rev-vdW-DF2 run on VReS2Te2 (P-6m2) (remark: doubtful: it includes the strain energy of another functional's geometry) finished: formation energy from the elements = -0.34 eV atom⁻¹
TPSS run on InGa5N6 (P3m1) finished: CBM effective mass = 0.11 mₑ
r²SCAN run on low-temperature phase MnBi (P63/mmc) finished: volume per atom = 24.3 A^3/atom; vs experiment: volume 24.50 Å³/atom (diffraction)
PBEsol run on magnesium mercury sulfide (MgHgS2) (No. 160), -2.4% biaxial strain parallel to (0001) finished: lattice strain perpendicular to the (0001) planes = 2.328 %
PBE run on calcium hafnium tin telluride (Ca2HfSnTe6) (No. 164), at p = 3 GPa finished: unit cell dimension a = 7.775 angstrom, lattice parameter c = 5.742 angstrom, calculated density = 6.314 g/cm3, mean nearest-neighbor separation = 3.014 angstrom, mean distance between the calcium site and the 12 closest atoms = 3.677 angstrom
GLLB-SC run on GeSi2O6 (No. 21), under uniaxial strain of -1% in the [001] direction finished: CBM effective mass = 0.60 mₑ
PET-OMat-S (machine-learned potential) run on Hg2SSe (P3m1) finished: energy per atom referenced to the Cm atomic arrangement = 1.761 meV/atom
HSE06@PBE run on MgZn5O6 (P3m1), +2% biaxial strain in the (0001) plane finished: computed minimum direct band gap = 2.792 eV